First-principles data

Formula, Symmetry, Case, Functional, Remark, Calculated band gap [eV], measured
BaSrY2O5, "P-1, no. 2", "(001) biaxial strain, ε = -1.5%", DFT-HSE06, -, 4.54, -
Ca4Ir2PdPtN4, Fmmm, -, BLYP, -, 0.00, -
Nb3Ta5, "P4/mmm, no. 123", -, r2SCAN+rVV10, -, 0.00, -
Ni3GeTe4, "I-42m, no. 121", -, DFT-HSE06, -, 0.00, -
Sb2O3, "P21/m, no. 11", at p = 4 GPa, HSE06+D3(BJ), -, 3.38, "Sb2O3 (Fd-3m) at ambient pressure: optical gap = 4.0 eV (roughly, for indirect transitions, at an unstated temperature, by optical measurements)"
BaBiCuS2Se, "Cmcm, no. 63", -, DFT-HSE06, -, 2.18, -
Sc4CuSeS2, "P2/m, no. 10", -, TM, -, 0.00, -
t-ZrO2, -, +2.25% shear deformation between [100] and [001], vdW-DF, -, 3.94, "unstrained ZrO2 (tetragonal, P42/nmc): band gap = 5.8 eV"
AgMnZnAsTe4, "I-4, no. 82", cell parameters taken from AgLiMnAsTe4, GW (G0W0 from HSE06), -, 1.26, -
NbMo6, "R-3m, no. 166", "(0001) biaxial strain, ε = -1.2%", DFT-PBEsol, -, 0.00, -
CsAlAsH, P3m1, +2.4% biaxial strain in the (0001) plane, evGW@r2SCAN, -, 3.23, -
CO2, P42/mnm, -, TASK, -, 9.38, -
Hg5Se4Te, "R3m, no. 160", -, PBEsol0, "doubtful: the k-mesh, or the interpolation on it, may be too coarse", 0.26, -
2H-NbS2, -, "uniaxial [1-100] strain of +1.5%, laterally clamped", r2SCAN+D3(BJ), -, 0.00, "unstrained NbS2 (P63/mmc): band gap = 0 eV (a metal, no gap)"
PtAuSn6, "R-3, no. 148", -, DFT-r2SCAN, -, 0.00, -
B2SbAs, "P3m1, no. 156", -, DFT (LDA), -, 0.64, -
Mn2Ga2Si, "P-3m1, no. 164", "(0001) biaxial strain, ε = -1%", DFT (LDA), -, 0.00, -
Mn2GeBr6, C2/m, -, HISS, -, 3.97, -
Co2Ag3Al3, P4/mmm, at 10 GPa, WC, -, 0.00, -
HgSnF6, "R-3, no. 148", -, DFT-HSE06, -, 4.46, -
FeCo3Ni3, "I4mm, no. 107", -, DFT-HSE06, -, 0.00, -
SrMg2P2O8, "R-3, no. 148", cell parameters taken from SrMg2As2O8, DFT-r2SCAN, -, 5.73, -
ScOF, R-3m, -, HISS, -, 7.18, -
Rb4LiI5, "Immm, no. 71", -, DFT-PBEsol, -, 3.52, -
NaGaTe2, I4/mcm, on the lattice of InGaTe2, DFT (LDA), doubtful: the gap is so narrow that the bands may be crossed or inverted, 0.09, -
1T-NbSe2, -, +1.2% strain applied along the [11-20] axis, HSE06+D3(BJ), -, 0.00, "unstrained NbSe2 (P63/mmc): band gap = 0 eV (a metal, no gap)"
GeAl2S4, "C2/m, no. 12", -, DFT-HSE06, -, 0.92, -
C9H8BrNO, "P-1, no. 2", at p = 8 GPa, GLLB-SC, -, 4.06, -
PtPdIr6Si4, Pm, -, DFT-HSE06, -, 0.00, -
Na5CuAs2, "R-3m, no. 166", -, HSE12s, -, 0.96, -
quaternary Heusler CrFeCoGe, F-43m, -, HISS, -, 0.00, -
C6H3I3, C2/c, -, M06-2X, -, 5.83, -